Compound; Symmetry; Case; Theory; Remark; Result; experimental value
NaCl-type lutetium(III) nitride; -; -0.8% biaxial strain in the (001) plane; PET-OMat-S (machine-learned potential); -; "energy relative to the unstrained cell 2.063 meV/atom; mean in-plane stress, positive in tension -3.179 GPa"; -
NaSb; P2₁/c; -; AM05; doubtful: it includes the strain energy of another functional's geometry; energy of formation -0.3 eV per atom; formation enthalpy = -62.75 kJ/mol (298.15 K, National Bureau of Standards selected value)
SnGeO₄; P2₁/c; +1.6% biaxial strain in the (001) plane; PBEsol; -; "lattice constant a 4.986 Å; lattice constant b 4.989 Å; lattice constant c 4.871 Å; density 7.008 g/cm³; mean distance to the nearest neighbour 1.932 Å; shortest distance from Ge to its first shell of neighbours 1.879 Å"; -
SnPb₃O; Pm3̄m; -; r²SCAN+rVV10; -; bulk modulus 62 GPa; -
FeV₃Si₄; R3; -; PBEsol; -; energy of formation -0.5 eV per atom; -
cubic BaTiO3; Pm-3m; -; rSCAN; -; energy of formation -3.4 eV per atom; BaTiO3 (P4mm): formation enthalpy = -1659.8 kJ/mol (298 K)
AlSc₃N₄; P3m1; on the lattice of In3AlN4; r2SCAN; -; calculated smallest direct gap 3.339 eV; -
Al₂Au₂BaK; Cm; -; PET-OMat-S (machine-learned potential); -; "shear modulus (Hill average) 13.87 GPa; Young's modulus (Hill average) 36.31 GPa"; -
GeSiO4; P21; on the lattice of SnSiO4; PBEsol; -; calculated band gap 4.1 eV; -
BiSb₃SeTe₅; R3m; -; PBE+D3(BJ); -; energy of formation -0.2 eV per atom; -
Nb₂LiKO₆; R3m; -; SCAN; -; volume 15 Å³ per atom; -
tantalum(V) oxide; Pbam; +2.4% shear strain between [100] and [010]; HSE06@PBE; -; calculated band gap 4.8 eV; unstrained Ta2O5 (phase not stated): band gap = 4.0 eV
Sn₄Ge₂HfSiO₁₆; Fmmm; +2.4% shear strain between [001] and [010]; r2SCAN; -; mean electron mass 0.27 electron masses; -
carbon; Fd3̄m; at 6 GPa; PBEsol; -; "mean electronic relative permittivity 5.777; long-wavelength refractive index (mean over directions) 2.404; birefringence (extraordinary less ordinary index) 0.000"; "C (Fd-3m) at ambient pressure: electronic permittivity = 5.7; C (diamond, Fd-3m) at ambient pressure: refractive index = 2.42 (at 514.5 nm); C (graphite, P63/mmc) at ambient pressure: size of the birefringence = 0.5 (single crystal)"
AlGa₃N₂As₂; Cmm2; -; PBEsol; -; longest distance from Ga to its first shell of neighbours 2.069 Å; -
TaPb₂FeO₆; C2/m; -; r2SCAN; -; volume 13 Å³ per atom; -